First-principles data

formula	symmetry	system	method	remark	result	measured
α-hafnium metal	-	Nᵢ× defect, 36-atom supercell	PBE	-	D(E) averaged from about 0.4 eV below to about 0.4 eV above E_F 0.816 states/eV per atom	-
GeSc2Se2Te2	Imm2	(100) surface, 5.6 Å film	optB88-vdW	-	electron affinity 4.1 eV	-
Ti₄VN₅	#71	-	PBEsol	-	formation energy per atom -1.8 eV per atom	-
CoNiGeSi	Pmm2	Cu substituting for Ni, 12.5% Cu	LAK	doubtful: the average over energy may be far from the value at the Fermi level itself, and can even change the other way	D(E) averaged from about 0.4 eV below to about 0.4 eV above E_F 0.582 states/eV per atom	-
TiTaCN	#160	Cᵢ× defect, 28-atom cell, chemical potentials of the pure elements	PET-OMAD-S (machine-learned potential)	-	formation enthalpy 4.8 eV	-
(010)-oriented GeSiO₄ surface	#65	9.2 Å thick film	r²SCAN	-	E_vac − E_VBM 7.9 eV	-
Li₂ZrTeO₆	#146	Zn_{Li} defect (site 1 of 2), 1 in every 8 substituted	LDA	-	calculated widest DOS gap near the Fermi level E_F 2.410 eV; calculated HOMO-LUMO gap 0.000 eV	undoped Li2ZrTeO6 (R3): band gap 4.06 eV
KIn₃	#225	-	RPBE	-	V/N 32 Å³ per atom	-
copper chromium disulfide	#160	V_{Cr}× defect, (0001)-oriented, in-plane biaxial strain of +3%, supercell size 28 atoms	B3LYP	doubtful: the moment doesn't fit the electron count, so bands are partly filled on this k-mesh	calculated widest DOS gap near the Fermi level E_F 1.011 eV; calculated HOMO-LUMO gap 0.000 eV; total spin magnetic moment of the cell 15.5 μ_B; max. atomic spin moment m_s 2.997 μ_B	CuCrS2 (R3m): band gap 0.83 eV (nanostructure, UV-vis-NIR absorption)
(010)-oriented Ti₂CoCu surface	#11	7.5 Å thick film	LDA	-	D(E) averaged from about 0.2 eV below to about 0.2 eV above E_F 1.036 states/eV per atom	-
WMoGe2Si2	-	(100) film, about 8 Å thick (on the ordered crystal's own axes), with Sn for the outermost Ge	LDA	-	D(E) averaged from about 0.2 eV below to about 0.2 eV above E_F 0.584 states/eV per atom	-
Sb4Se3Te3	Pm	-	LDA (VWN)	-	calculated HOMO-LUMO gap 0.069 eV	-
(100)-oriented hafnium titanate surface	#119	7.8 Å thick film	PBE	-	electron affinity 3.8 eV	-
InGa₂N₃	#156	V_{Ga}× defect (site 4 of 4), 36-atom cell, chemical potentials of the pure elements	MACE-MPA-0 (machine-learned potential)	-	formation enthalpy 6.0 eV	-
(112̄0)-oriented cadmium silicon diphosphide surface	#160	7.8 Å thick film	PBEsol	-	average nearest-neighbor distance 2.271 angstrom; distance between the top and bottom atomic planes of the slab 7.143 angstrom; smallest interatomic separation 2.145 angstrom	-
(100)-oriented Al₂PAs surface	#31	3.9 Å thick film	rSCAN	-	E_vac − E_VBM 6.1 eV	-
Mg2Y4Ni2CuAg	Amm2	-	PET-OMat-S (machine-learned potential)	-	Hill shear modulus 22.50 GPa; isotropic Young's modulus in the Voigt–Reuss–Hill (VRH) scheme 60.21 GPa; highest Γ-point phonon frequency of the simulation cell 211.4 cm-1; E_mix (ref. MgY₂NiAg and MgY₂NiCu, both Cmmm) 3.151 meV per atom; Poisson's ratio ν_H in the Hill approximation 0.338; longitudinal sound speed in the polycrystalline material 4.166 km/s	-
(100)-oriented BaAg₂As₂ surface	#139	9.0 Å thick film	PBEsol	-	average nearest-neighbor distance 2.721 angstrom; distance between the top and bottom atomic planes of the slab 6.868 angstrom; smallest interatomic separation 2.485 angstrom	-
SnGe₃	#31	-	LDA	doubtful	D(E) averaged from about 0.2 eV below to about 0.2 eV above E_F 0.046 states/eV per atom	-
(100)-oriented Cd₄ZnS₃Se₂ surface	#44	8.2 Å thick film	PBEsol	-	E_vac − E_VBM 5.9 eV	-
RuFe₂Ni	#123	-	PBE	doubtful: the average over energy may be far from the value at the Fermi level itself, and can even change the other way	D(E) averaged from about 0.4 eV below to about 0.4 eV above E_F 1.313 states/eV per atom; spin polarization around the Fermi energy -8.94 %	-
1T-NiTe2	P-3m1	(11-20) surface, 9.6 Å film	PET-OMat-S (machine-learned potential)	-	surface formation energy 0.6 J m⁻²	-
La₂OSe₂	#62	-	PBEsol	-	formation energy per atom -2.6 eV per atom	-
(112̄0)-oriented GaAl₂PAs₂ surface	#156	4.0 Å thick film	HSE06@PBE	-	calculated bandgap energy 2.6 eV	-
Bi₂Te₂S	-	sheet	LDA	-	E_vac − E_VBM 5.7 eV	-
W2MoN3	P-62m	(10-10) surface, 17.2 Å film	PBE	-	electron work function 4.6 eV	-
Co2NiPt2CuAl6	Pmm2	-	PBE	doubtful: it includes the strain energy of another functional's geometry	E_mix (ref. Co₂Ni₃CuAl₆ and Co₂Pt₃CuAl₆, both Pmm2) 2.940 meV per atom	-
(001)-oriented B1 silver monochloride surface	-	10.9 Å thick film	r²SCAN	-	E_vac − E_VBM 5.8 eV	AgCl (Fm-3m): ionisation energy 6 eV (photoemission threshold)
B2 FeCo	Pm-3m	(110) surface, 4.0 Å film	LDA	-	magnetic moment 2.3 μB/atom	-
GaAlNP	#156	-	PBE	without LO-TO splitting	ω_max(Γ) 650 cm-1	-
Ta₅NbC₆	#10	-	SCAN	-	D(E) averaged from about 0.4 eV below to about 0.4 eV above E_F 0.295 states/eV per atom	-
Ti₃C₂Ge MAX phase	-	Sn_{Ge} defect, dopant: Sn, 25%	PBEsol	-	unit cell dimension a 3.078 angstrom; lattice parameter c 17.92 angstrom; average distance from the impurity site to the 12 nearest atoms 3.007 angstrom; relative variation of the volume per atom 2.021 %	-